DFT results

GaSiP [R3m] was studied in DFT (r2SCAN), where its bulk modulus equals 89 GPa.
ZrRuSi [Pnma] was studied in r2SCAN+SOC, where its density of states within about 0.4 eV of the Fermi level equals 0.434 states/eV per atom.
Within MACE-MPA-0 (machine-learned potential), In4SnSb2Se [I-42m] is found to have a lowest optical phonon at the zone centre (negative if imaginary) of 42.08 cm⁻¹.
NaCl [R3m] was studied in MACE-MPA-0 (machine-learned potential), where its shear modulus (Hill average) equals 4.55 GPa, its Young's modulus (Hill average) equals 12.62 GPa, its elastic constant C11 equals 26.45 GPa, its elastic constant C12 equals 17.08 GPa, its elastic constant C13 equals 14.31 GPa and its elastic constant C33 equals 24.05 GPa. Experiment gives NaCl (Fm-3m) a shear modulus of 14.7 GPa and a Young's modulus of 42 GPa (single crystal, whisker, along its axis).
Within B1WC, Sc3InAl2N6 [Amm2] is found to have a computed smallest direct gap of 1.851 eV.
wurtzite HgTe was studied in PET-OMAD-S (machine-learned potential), where its energy relative to the P63/mmc structure equals -113.8 meV/atom.
TiNi2Ga [P4/mmm] (biaxial ε∥ = -0.8%, (001) plane) was studied in DFT (LDA), where its density of states within about 0.2 eV of the Fermi level equals 0.823 states/eV per atom and its mean Fermi velocity equals 2.780 10⁵ m/s.
TaCu2 [I4/mmm] was studied in DFT (r2SCAN), where its bulk modulus equals 180 GPa.
Within DFT (PBEsol), PdSb [Cmcm] is found to have a volume of 20.1 Å³/atom. Measurements on PdSb (P63/mmc) find a volume of 20.10 Å³/atom (diffraction).
Within DFT (r2SCAN), KGeP [R3m] is found to have a mean electron mass of 0.32 m_e.
Within GFN1-xTB (tight binding), SnGe4Si7 [P3m1] (+3% biaxial strain in the (0001) plane) is found to have an energy relative to the unstrained cell of 18.76 meV/atom and a mean in-plane stress, positive in tension of 4.011 GPa.
Ni2Ru3 [Immm] was studied in DFT (PBEsol), where its volume equals 12.3 Å³/atom.
Within MACE-MPA-0 (machine-learned potential), WAu8 [I4/mmm] (remark: doubtful: it relaxed to a cell whose proportions differ from the given one's by over 8%) is found to have a volume of 17.8 Å³/atom.
Cs2AuAs [Cmcm] (on the lattice of Cs2AuSb) was studied in DFT (r2SCAN), where its mean distance to the nearest neighbour equals 3.128 Å and its mean distance from the As site to its 2 nearest neighbours equals 2.511 Å.
SbNS2F6 [C2/m] (at 1 GPa) was studied in HSE06+D3 (remark: doubtful: two programs disagree under rev-vdW-DF2), where its lattice constant b equals 6.537 Å, its shortest distance from N to its first shell of neighbours equals 1.472 Å, its longest distance from N to its first shell of neighbours equals 1.472 Å and its change in volume equals -6.720 %. In experiments on SbNS2F6 (C2/m), a = 9.74, b = 6.644, c = 5.334 Å (single crystal, 183.2 K, single-crystal X-ray diffraction, on the paper's own axes).
Mo3Co3Pt2 [Pmm2] was studied in AM05+SOC, where its density of states within about 0.2 eV of the Fermi level equals 1.065 states/eV per atom, its largest spin moment on one atom equals 1.640 μB and its largest orbital moment on one atom, in size equals 0.062 μB.
Na2TaVS4 [P-6] was studied in DFT (r2SCAN), where its onset of strong absorption (10 per μm) equals 1.392 eV, its reflectance at 589 nm equals 39.81 %, its refractive index at 589 nm equals 2.779, its refractive index at 193 nm equals 2.155 and its extinction coefficient at 193 nm equals 1.606.
MoSTe [P6_3mc] was studied in r2SCAN+D3(BJ), where its computed smallest direct gap equals 1.474 eV.
InBiSe2 [R3m] (+1.5% uniaxial deformation along [1-100]) was studied in rSCAN, where its mean electron mass equals 0.22 m_e.
Nd2MnO4 [I4/mmm] was studied in DFT (PBEsol), where its net moment equals 1.30 μB/atom.
C6Cl4S4 [P2_1/c] was studied in r2SCAN+D3(BJ), where its mean electron mass equals 1.48 m_e.
ZrTi3Co2Pb2 [Pm] was studied in PET-OMat-S (machine-learned potential), where its lowest optical phonon at the zone centre (negative if imaginary) equals 73.85 cm⁻¹.
Within r2SCAN+rVV10, ZrFeSi [P4/nmm] (on the lattice of LuFeSi) is found to have a computed band gap of 0.00 eV.
tetragonal YNbO4 [I41/a] (at 4 GPa) was studied in DFT (r2SCAN), where its lattice constant a equals 5.160 Å, its lattice constant c equals 10.85 Å, its density equals 5.654 g/cm³, its mean distance to the nearest neighbour equals 1.946 Å, its shortest distance from Nb to its first shell of neighbours equals 1.871 Å and its longest distance from Nb to its first shell of neighbours equals 1.871 Å. As measured, YNbO4 (fergusonite, tetragonal, I41/a) at ambient pressure has a density of 5.7 g/cm³ (natural mineral). As measured, YNbO4 (fergusonite-(Y), scheelite type, I41/a) at ambient pressure has a = 5.16, c = 10.89 Å.
Within DFT (r2SCAN), PtSnSe3 [C2/m] (remark: doubtful: it includes the strain energy of another functional's geometry) is found to have an energy of formation of -0.39 eV/atom.
Within MACE-MPA-0+D3(BJ) (machine-learned potential), P [R-3m] is found to have a volume of 24.7 Å³/atom. Measurements on P (Cmce) find a volume of 19.03 Å³/atom (293 K, diffraction).
Within DFT (r2SCAN), Ti2MoGe2Si4 [C222] (biaxial ε∥ = +1.5%, (100) plane) is found to have a lattice constant a of 4.731 Å, a lattice constant b of 8.396 Å, a lattice constant c of 6.646 Å, a density of 5.652 g/cm³, a mean distance to the nearest neighbour of 2.579 Å and a shortest distance from Ge to its first shell of neighbours of 2.616 Å.
Within OFR2, Cd4SSe2Te [P4/mmm] (at 3 GPa) is found to have a volume of 22.2 Å³/atom.
Within hybrid DFT (HSE06), BaCaCdSb2 [Cmc21] (+1% uniaxial strain along [100]) is found to have a longest distance from Ca to its first shell of neighbours of 3.462 Å and a mean transverse strain of -0.315 %.
LaFeSi2 [Cmcm] was studied in DFT (PBEsol), where its energy of formation equals -0.72 eV/atom.
Within evGW0@PBEsol, ZnHF [Pmn2_1] is found to have an onset of strong absorption (10 per μm) of 5.267 eV, a reflectance at 589 nm of 9.301 %, a refractive index at 589 nm of 1.878, an extinction coefficient at 589 nm of 0.000, a refractive index at 193 nm of 2.006 and an extinction coefficient at 193 nm of 1.474.
Within DFT (LDA), HfIrSb [P-42m] (remark: doubtful: it includes the strain energy of another functional's geometry) is found to have an energy relative to the F-43m order of 269.1 meV/atom.